Simulation summary

| compound | symmetry | case | theory | remark | result | lab value |
|---|---|---|---|---|---|---|
| sodium hydrogen cyanamide | Pbcm, no. 57 | - | r²SCAN | - | magnetic moment per atom 0.00 μ_B/atom | - |
| V6C2N | P-31m, no. 162 | (11-22)-oriented surface | r²SCAN | - | vacuum work function 3.81 eV | - |
| cubic platinum dibismuthide | - | element: Pt | r²SCAN | - | avg. screening shift (Pt 4f7/2) 0.75 eV | - |
| LiAuO2 | I4122 | (101) surface, another cut | r²SCAN+rVV10 | may be polar | E_surf 1.40 J/m2 | - |
| cubic K2SiH6 | Fm-3m | - | r²SCAN | - | D_calc 1.60 g/cc; energy above the convex hull of competing phases -84 meV per atom; E_coh per atom 2.52 eV per atom | - |
| dichromium nitride | P-31m, no. 162 | - | r²SCAN | - | mean atomic volume 10.4 Å^3/atom | volume = 9.97 Å³/atom (diffraction) |
| tantalum disilicide | I4/mmm, no. 139 | NSP calculation | r²SCAN+rVV10 | - | mean atomic volume 14.4 Å^3/atom | TaSi2 (P6422): volume = 14.47 Å³/atom (diffraction) |
| Ce2N2BrCl | P4mm | - | r²SCAN | - | formation energy per atom -2.05 eV per atom | - |